According to r2SCAN, FeV2 (space group Fddd) has a bulk modulus of 226 GPa. According to GLLB-SC, Ga2PAs (space group P3m1) ((0001) in-plane biaxial strain of +1%, no out-of-plane cell relaxation) has a theoretical band gap of 1.43 eV. When unstrained Ga2PAs (alloy, F-43m) is measured, the band gap is 2.0 eV (300 K). According to HSEsol, GaZnTiLi (space group Pmmm) (keeping the MgTiZnGa lattice) has a density of states within about 0.2 eV of the Fermi level of 0.362 states/eV per atom and a mean Fermi velocity of 5.478 10⁵ m/s. At the PBEsol level, Mg3Au4Zn (space group P4/mmm) (remark: without LO-TO splitting) shows a highest zone-center phonon frequency of 266 cm-1. According to HSE06, SnGeSiO6 (space group P312) has a volume of 9.5 Å³/atom. According to PET-OMAD-S (machine-learned potential), Sc4AsS3 (space group I4/mmm) has a bulk modulus of 103 GPa. According to r²SCAN+SOC, Tl3La3S3Te2Se (space group Cm) has a mean electron effective mass of 1.00 m_e. According to PBEsol, wurtz-stannite ZnCu2SiS4 (+1.5% strain applied along the [001] axis) has a theoretical band gap of 1.31 eV. Experimentally, unstrained ZnCu2SiS4 (wurtz-stannite, Pmn21) has a band gap of 2.97 eV (300 K, indirect).